First-principles data

1. L12 Mn3Ge in Pm-3m: r2SCAN formation energy from the elements -0.1 eV atom⁻¹
2. Cu₂MgSiSeTe₃ in Cm: HSE06 electron effective mass m* 0.17 mₑ
3. MgCN2 in R-3m: HSE12s calculated direct gap E_g,dir 5.952 eV
4. CaN₂Cl₂ in C2/m, +2.4% equibiaxial strain in (001), other strain components zero: GW (G₀W₀@PBEsol) calculated direct gap E_g,dir 9.405 eV
5. CaYPd4In2 in P-6m2: LDA calculated bandgap energy 0.0 eV
6. stannite Ag₂ZnGeS₄: HSE06 formation energy from the elements -0.5 eV atom⁻¹; vs lab value: Ag2ZnGeS4 (phase not stated): formation enthalpy = -449.2 kJ/mol (298.15 K, from equilibrium with GeS, GeS2 and ZnS, extrapolated from about 500 K, EMF of galvanic cells)
7. HfVGe₄ in C2/m: PBEsol volume per atom 16 Å^3/atom
8. BaCdO₂ in P3₁21: optPBE-vdW volume per atom 20 Å^3/atom; vs lab value: BaCdO2 (Pnma): volume = 16.86 Å³/atom (diffraction)
9. HfTi₂GeC₄ in P3m1: BEEF-vdW formation energy from the elements -0.1 eV atom⁻¹
10. InAl₂P₂N in I4̄m2: PET-OMat-S (machine-learned potential) K_0 92 GPa
11. A15 Nb₃Ga: HSE06 volume per atom 17 Å^3/atom; vs lab value: volume = 17.21 Å³/atom (diffraction)
12. Ca₃MoO₆ in R3: r2SCAN (remark: doubtful) electron effective mass m* 2.62 mₑ